First-principles data

huanzalaite (magnesium wolframate), vanadium atom occupying a magnesium lattice site, 1 of 4 replaced by DD-r²SCANH -> calculated maximum bandgap in the neighbourhood of the Fermi energy 3.061 eV, calculated energy separation between the highest filled and lowest empty states 2.215 eV, total spin moment m_s of the cell 3 μ_B, largest local spin magnetic moment μ_spin 2.545 μ_B [measured: undoped MgWO4 (wolframite, monoclinic, P2/c): band gap 4.06 eV]
tetragonal NiTiZr₂ [P4mm], (110) face, film thickness 6.5 Å by DFT (r2SCAN) -> ⟨d_NN⟩ 2.637 angstrom, slab thickness between the outermost nuclei 4.560 angstrom, closest atom–atom distance 2.432 angstrom
trigonal AlNb₃V₈ [P3m1] by hybrid DFT (HSE06) -> N(E) within ~0.4 eV of E_F 0.831 states/eV per atom
monoclinic Ag₅Au₆Ge [C2/m], (010) face, film thickness 13.0 Å by MACE-MPA-0 (machine-learned potential) -> surface energy σ 0.81 J m-2
cubic AsF₆NaRb₂ [Fm-3m], V_As⁰ center, 40-atom supercell, elemental reference states by MACE-MPA-0+D3(BJ) (machine-learned potential) (remark: doubtful) -> ΔE_f 5.80 eV
hexagonal LaYO₃ (lanthanum yttriate) [P-6m2], N_O center, 1 of 18 replaced by hybrid DFT (HSE06) -> substitution energy E_sub 5.40 eV
β-magnesium molybdate [C2/m], P_Mg center (site 2 of 2), 1 of 4 replaced by r²SCAN+rVV10 -> total spin moment m_s of the cell 1 μ_B, largest local spin magnetic moment μ_spin 0.220 μ_B
Mg3CdZn3O7 [R3m], neutral Mg-on-Zn antisite (site 1 of 3), 42-atom cell, from the pure elements by DFT (LDA) (remark: doubtful: it includes the strain energy of another functional's geometry) -> ΔE_f -2.15 eV